Calculated properties

[PBEsol] RhB in No. 109: theoretical electronic band gap = 0.00 eV
[optB88-vdW] LaO2 in No. 71: theoretical electronic band gap = 2.73 eV
[HSE06] Ga2BAs3 in No. 119, (001) biaxial strain, ε = +3%: theoretical electronic band gap = 1.19 eV
[r2SCAN] PtCaAs in No. 187: theoretical electronic band gap = 0.00 eV [measured: PtCaAs (I41md): band gap = 0 eV (a metal, no gap)]
[HISS] CdCN2 in No. 119: theoretical electronic band gap = 3.98 eV
[OFR2] NbO in No. 221, uniaxial strain ε = +1% along [111]: theoretical electronic band gap = 0.00 eV [measured: unstrained NbO (Pm-3m): band gap = 0 eV (a metal, no gap)]
[evGW0@r²SCAN] SnSc2MgN4 in No. 121: theoretical electronic band gap = 3.30 eV
[evGW0@r²SCAN] corundum-type In2S3: theoretical electronic band gap = 1.49 eV [measured: In2S3 (β, I41/amd): band gap = 2.0 eV]